With DFT-LDA, we obtain for C6H8B2Te4 in #2 (at 2 GPa) an electron band mass of 0.88 mₑ.

Calculations on intermetallic Cr3Co7 in #12 with DFT (PBEsol) yield a ΔHf of 0.02 eV per atom.

With MS2, we obtain for CaB2S4 in I4/m a hole effective mass (harmonic mean over directions) of 1.078 mₑ.

Calculations on intermetallic Lu4Co2NiZn in #166 (at the lattice parameters of Sc4Co2NiZn) with DFT (r2SCAN) yield a mean nearest-neighbour distance of 2.708 Å and a Lu-site bond length averaged over the 14 nearest neighbours of 2.925 Å.

Calculations on WNiRu in Cmmm with SG4 yield a V/N of 13.2 Å³/atom.

Calculations on intermetallic Ir4CuAuZn6 in #12 (C2/m ordering) with vdW-DF2 (remark: doubtful) yield a D(E) averaged from about 0.4 eV below to about 0.4 eV above EF of 0.250 states/eV per atom.

With SevenNet-0 (machine-learned potential), we obtain for AcMnTeO6 in #162 (remark: not the ground state) a shear modulus (VRH average) of 28.88 GPa, an E_VRH of 78.13 GPa, a frequency of the highest optical mode at Γ in the computed cell of 580.2 cm⁻¹, an energy relative to the P312 ordering of 174.2 meV/atom, a Hill-averaged Poisson ratio of 0.353 and a polycrystalline P-wave velocity of 4.513 km/s.

Calculations on IrHgS4 (iridium mercury sulfide) in #10 with RPA@r2SCAN (remark: doubtful: it includes the strain energy of another functional's geometry) yield a ΔHf of -0.26 eV per atom.

With hybrid DFT (HSE06), we obtain for Mg3PbZn2S6 (magnesium lead zinc sulfide) in #1 (at the lattice parameters of Mg3HgZn2S6) a calculated Eg^dir of 2.787 eV.

With DFT-LDA, we obtain for PbO in P63mc a calculated Eg^dir of 1.857 eV. Measurements on PbO (P4/nmm) find a smallest direct gap of 2.84 eV (300 K, optical absorption).

Calculations on GeSi5 in #155 with hybrid DFT (HSE06) yield a calculated Eg^dir of 1.521 eV.

With rev-vdW-DF2, we obtain for Si9C7 in #160 (at 0.5 GPa) a calculated band gap Eg of 0.00 eV.

With hybrid DFT (HSE06), we obtain for Rb2CoF6 (rubidium cobalt fluoride) in #225 (uniaxial strain ∥ [001]: -3.6%, transverse dimensions constant) a calculated band gap Eg of 2.51 eV.

Calculations on Ge2S5 in #12 with hybrid DFT (HSE06) yield a mass density of 2.924 g cm⁻³, a mean nearest-neighbour distance of 2.237 Å, an a-axis length of 13.23 Å, a b-axis lattice constant of 3.491 Å, a cell parameter along the c axis of 8.611 Å and a conventional-cell β of 119.3 deg.

Calculations on B5N2P2Sb in #160 with DFT (r2SCAN) yield a V/N of 10.5 Å³/atom.

Calculations on NbPd2Al in P4/mmm with DFT (PBEsol) yield a θD from elastic constants of 396.5 K.

Calculations on intermetallic Ti2WPt3 in #156 with MACE-MPA-0 (machine-learned potential) yield a V/N of 15.8 Å³/atom.

With DFT (PBEsol), we obtain for MnFe5Pt2 in Pmmm a net magnetization of 2.13 μB/atom.

Calculations on CO2 in Pbcn (at 4 GPa) with HSE06+D3 yield an a-axis length of 4.469 Å, a b-axis lattice constant of 5.881 Å, a cell parameter along the c axis of 5.473 Å, a mass density of 2.033 g cm⁻³, a mean nearest-neighbour distance of 1.160 Å and a d_min(O–first shell) of 1.160 Å. In the lab, CO2 (cubic, Pa-3) at ambient pressure shows a density of 1.56 g/cm³ (194 K).

With PBEsol+SOC, we obtain for USiS in P4/nmm (+1.6% biaxial strain in the (001) plane) a calculated band gap Eg of 0.00 eV.

Calculations on PdNiSi2 (palladium nickel silicide) in #99 with SevenNet-l3i5 (machine-learned potential) (remark: doubtful: it relaxed to a cell whose proportions differ from the given one's by over 8%) yield a ΔHf of -0.45 eV per atom.

Calculations on LiCdI3 in C2/m with PBEsol+D3 yield an electron band mass of 0.35 mₑ.

Calculations on Sr3CaHg4O8 (strontium calcium mercury oxide) in #6 with vdW-DF2 (remark: doubtful: it includes the strain energy of another functional's geometry) yield a ΔHf of -2.08 eV per atom.

With optB88-vdW, we obtain for CdZnTe2 (cadmium zinc telluride) in #160 (-2% equibiaxial strain in (0001)) a lowest ω_opt(Γ) (< 0 if imaginary) of 30.28 cm⁻¹.

With DFT (r2SCAN), we obtain for intermetallic Co2Ag2Cu3 in #160 a calculated band gap Eg of 0.00 eV.

Calculations on CdMn3Se2Te2 in #160 with PBEsol+DMFT (remark: not the ground state) yield a maximum PM-phase persistent d-shell moment of 4.478 μB and a max. instantaneous d moment of 4.523 μB.

With DFT (PBEsol), we obtain for chalcopyrite CdSiAs2 in #122 (-0.75% equibiaxial strain in (100)) an electron band mass of 0.05 mₑ.

Calculations on Pb3HgSe2Te2 in #38 with GAM (remark: doubtful: it includes the strain energy of another functional's geometry) yield a ΔHf of -0.21 eV per atom.

With hybrid DFT (HSE06), we obtain for Ba2Pd4As3Sb in #115 a D(E) averaged from about 0.2 eV below to about 0.2 eV above EF of 0.461 states/eV per atom.

Calculations on C17H13F3O5S in P-1 with rVV10 yield an a-axis length of 8.226 Å, a b-axis lattice constant of 9.270 Å, a cell parameter along the c axis of 11.03 Å, a mass density of 1.631 g cm⁻³, a mean nearest-neighbour distance of 1.222 Å and a d_min(O–first shell) of 1.367 Å.

With DFT (r2SCAN), we obtain for intermetallic Sc4NiPt2Cu in #166 a D(E) averaged from about 0.2 eV below to about 0.2 eV above EF of 0.595 states/eV per atom.

Calculations on RuCo3GeSi3 in #146 ((0001) biaxial strain, ε∥ = -3%, ε⊥ = 0) with AM05 (remark: doubtful: the smearing may have much effect on the result) yield a net magnetization of 0.00 μB/atom.